DFT results

LiTaOsPb (F-43m) | WC | atomic volume: 16.3 Å³ per atom
CuGaI4 (C2, monoclinic) | HSE | atomic volume: 40.4 Å³ per atom [experimental value: CuGaI4 (I-4): volume = 35.91 Å³/atom (diffraction)]
BeCdHgSe3 (Cm, monoclinic) | GGA-PBEsol | atomic volume: 23.9 Å³ per atom
Ta4V (R-3m, rhombohedral) | r²SCAN+SOC | atomic volume: 17.1 Å³ per atom
C7Mo2Si2Ti3 (R3m, rhombohedral) | SevenNet-0 (machine-learned potential) | atomic volume: 12.3 Å³ per atom
Al2S2Te (Cc, monoclinic) | GGA-PBEsol | atomic volume: 23.9 Å³ per atom
chalcopyrite AgInTe2, external pressure of 0.5 GPa | r²SCAN | atomic volume: 33.7 Å³ per atom [experimental value: AgInTe2 (I-42d) at ambient pressure: volume = 33.02 Å³/atom (diffraction)]
HgPbSe2 (P-4m2) | DFT-LDA | atomic volume: 32.4 Å³ per atom
AgSr2 (I4/mcm, tetragonal) | r²SCAN | atomic volume: 38.2 Å³ per atom
KNaRbSb (P63mc, hexagonal) | BLYP | atomic volume: 42.8 Å³ per atom
In4AlAs5 (R3m) | r²SCAN+rVV10+SOC | atomic volume: 27.0 Å³ per atom
CaF2 (Fm-3m) | TM | atomic volume: 13.5 Å³ per atom [experimental value: volume = 13.50 Å³/atom (100 K, diffraction)]
Al3As3B2P2 (R3m, rhombohedral) | rSCAN | atomic volume: 18.2 Å³ per atom
Ge5Si3 (R3m), +1.2% uniaxial strain along [11-20] | PET-OMAD-S (machine-learned potential) | atomic volume: 21.7 Å³ per atom
AlAs3Ga3P (P3m1, trigonal), under biaxial strain of -1% in the (0001) plane | PET-OMat-S+D3(BJ) (machine-learned potential) | atomic volume: 21.8 Å³ per atom
B2GaN2P (I-4m2, tetragonal), under biaxial strain of -1.5% in the (110) plane | r²SCAN | atomic volume: 9.5 Å³ per atom